Simulation summary

Compound & Symmetry & observed & Functional & Cell volume per atom [Å³/atom] \\
\hline
Ta5NbN6 & P-62m & - & MACE-MPA-0 (machine-learned potential) & 11.2 \\
PTeAsSe$_2$ & #8 & - & PBE+D3(BJ) & 23.1 \\
anti-Ruddlesden–Popper Ca$_4$Bi$_2$O & - & - & PBEsol & 25.8 \\
Al2B2P3N & Imm2 & - & PBE+D3(BJ) & 15.4 \\
PtAu & #166 & - & EAM (force field) & 17.1 \\
Ge$_2$N$_2$O & #36 & volume = 13.68 Å³/atom (diffraction) & PBE & 14.4 \\
W$_3$GeSi$_5$ & #8 & - & PBE & 14.1 \\
Ga$_2$Al$_2$Sb$_3$As & #8 & - & SevenNet-0+D3(BJ) (machine-learned potential) & 27.3 \\
In$_2$GaAlSb$_4$ & #8 & - & r2SCAN & 32.0 \\
Y$_2$Si$_3$N$_4$O$_3$ melilite & - & - & WC & 11.7 \\
C16 Zr$_2$Rh & - & - & r2SCAN & 19.9 \\
zirconium titanate & #12 & - & SevenNet-0 (machine-learned potential) & 13.8 \\
Ga$_2$PSb & #156 & - & r2SCAN & 24.4 \\
CdZnSeTe & #160 & - & PBEsol & 28.1 \\
NiCu$_5$ & #12 & - & PBE & 11.7 \\
germanium(IV) selenide & #122 & - & PET-MAD-S 1.6 (machine-learned potential) & 28.0 \\